Ag<sub>3</sub>F<sub>8</sub> (P-1) by HSE06 hybrid DFT -> computed minimum vertical gap between the valence and conduction bands 2.26 eV
RbTl<sub>4</sub>F<sub>5</sub> (C2) by PBE0 -> enthalpy of formation -1.93 eV/atom
Ba<sub>2</sub>CaAs<sub>2</sub> (Cmc2<sub>1</sub>) by GGA-PBE -> net magnetization 0.00 μB/atom
Li<sub>5</sub>TlO<sub>4</sub> (Pmmn) by r2SCAN meta-GGA -> crystallographic density D<sub>x</sub> 4.58 g/cm3, energy relative to competing phases 85 meV atom⁻¹, cohesive energy (E<sub>coh</sub>) 3.77 eV/atom
LaPdAuSnGe (P4/nmm) by r2SCAN meta-GGA -> net magnetization 0.00 μB/atom
Zr<sub>2</sub>Ti<sub>7</sub>O<sub>9</sub> (P-62m) by GGA-PBE -> enthalpy of formation -2.56 eV/atom
MoTeSe (P-3m1) by HSE06 hybrid DFT -> computed minimum vertical gap between the valence and conduction bands 1.62 eV
Ru<sub>3</sub>Sn<sub>7</sub> (Im-3m) by GGA-PBE -> volume per atom 21.2 Å³/atom [expt.: volume = 20.46 Å³/atom (293 K, diffraction)]
RbTi(CO<sub>3</sub>)<sub>2</sub> (P6<sub>3</sub>/mmc) by r2SCAN+rVV10 -> shear modulus of elasticity 22 GPa, Young's modulus E 58 GPa
Cr3Fe5Ge3 (P3m1) by GGA-PBE -> largest atomic magnetic moment 1.72 μ_B, volume magnetization μ<sub>0M</sub> 0.10 T, unsigned degree of spin polarisation at E<sub>F</sub> 16 %
RbMn<sub>2</sub>O<sub>3</sub>(OH) (P-1) by r2SCAN+U+rVV10 -> volume per atom 11.6 Å³/atom
Cs<sub>2</sub>Mn<sub>2</sub>CrSe<sub>4</sub> (Ibam) by r2SCAN meta-GGA -> computed minimum vertical gap between the valence and conduction bands 0.60 eV
Mn<sub>2</sub>CrCl<sub>6</sub> (Pnnm) by r2SCAN meta-GGA -> crystallographic density D<sub>x</sub> 3.10 g/cm3, energy relative to competing phases 23 meV atom⁻¹, cohesive energy (E<sub>coh</sub>) 3.49 eV/atom
SrCdMn2O6 (Pmn21) by r2SCAN+U -> net magnetization 0.00 μB/atom
Cs<sub>2</sub>AgAlC<sub>6</sub> (Imm2) by G0W0@r2SCAN -> G0W0-corrected r2SCAN minimum direct band gap 5.47 eV, energy difference between the lowest direct and fundamental quasiparticle gaps (G₀W₀, r²SCAN starting point) 0.05 eV
tavorite iron(III) sulfate fluoride (C2/c), element: Fe by PBEsol+U+V -> mean linear-response U 6.82 eV, mean linear-response V (metal–ligand) 1.59 eV, PBEsol+U+V d-orbital weight at the VBM 2 %
SrI<sub>2</sub> (strontium diiodide) (P-3m1) by vdW-DF3-opt2 -> crystallographic density D<sub>x</sub> 4.26 g/cm3, energy relative to competing phases 15 meV atom⁻¹ [expt.: SrI2 (Pbca): density = 4.55 g/cm³]
clinopyroxene calcium magnesium disilicate by HSE06 hybrid DFT -> computed minimum vertical gap between the valence and conduction bands 7.01 eV
MnTiF<sub>6</sub> (manganese fluorotitanate) (R-3) by r2SCAN+U -> crystallographic density D<sub>x</sub> 3.21 g/cm3, energy relative to competing phases -68 meV atom⁻¹ [expt.: MnTiF6 (VF3 type, R-3c): density = 3.09 g/cm³ (powder, X-ray density)]
Rb<sub>2</sub>KFeF<sub>5</sub> (Imm2) by r2SCAN+U (remark: the magnetic order is undecided) -> largest atomic magnetic moment 3.36 μ_B, volume magnetization μ<sub>0M</sub> 0.28 T, energy advantage of parallel spin alignment over the best alternative arrangement 0.0 meV per magnetic atom
Eu2MgH6 (P-3m1) by r2SCAN meta-GGA -> crystallographic density D<sub>x</sub> 5.44 g/cm3, energy relative to competing phases 7 meV atom⁻¹, cohesive energy (E<sub>coh</sub>) 2.78 eV/atom
FeIF (P4<sub>2</sub>/mmc) by r2SCAN+U -> crystallographic density D<sub>x</sub> 5.08 g/cm3
CsTiCl<sub>4</sub> (P4/mmm) by r2SCAN linear response, Monte Carlo -> Néel temperature from linear-response theory 62 K
BaZn<sub>2</sub> (Imma) by r2SCAN meta-GGA -> enthalpy of formation -0.20 eV/atom
Ba2Gd2Sn3Te8 (P2) by the learned potential PET-OMATPES, at its own relaxed structure and not DFT's -> mean atomic volume of the MLFF-optimized structure 37.30 Å³/atom, formation energy ΔE<sub>f</sub> with structures relaxed and evaluated by a machine-learned interatomic potential -1.177 eV/atom, formation energy with respect to competing phases, with relaxations and energies from the same ML interatomic potential 73 meV atom⁻¹
CuNiF<sub>4</sub> (P2<sub>1</sub>/c) by r2SCAN meta-GGA -> net magnetization 0.17 μB/atom
Be<sub>6</sub>B<sub>2</sub>O<sub>9</sub> (P2<sub>1</sub>), compare: mixture by PBEsol against the same mixture -> PBEsol energy relative to the mixture of competing phases 20 meV atom⁻¹
NaRuWO6 (R3) by r2SCAN+rVV10 -> largest atomic magnetic moment 1.24 μ_B, volume magnetization μ<sub>0M</sub> 0.00 T, unsigned degree of spin polarisation at E<sub>F</sub> 0.0 %, energy advantage of parallel spin alignment over the best alternative arrangement -167 meV per magnetic atom
RbSnBr3 (R3c) by r2SCAN+rVV10 -> crystallographic density D<sub>x</sub> 4.01 g/cm3, energy relative to competing phases 37 meV atom⁻¹, cohesive energy (E<sub>coh</sub>) 3.05 eV/atom
LiEuSb (Pnma) by r2SCAN meta-GGA -> volume per atom 26.1 Å³/atom
Ba<sub>2</sub>AgBSe<sub>4</sub> (C222) by r2SCAN+rVV10 -> volume per atom 25.2 Å³/atom
ScGa<sub>4</sub> (Imma) by r2SCAN meta-GGA -> enthalpy of formation -0.34 eV/atom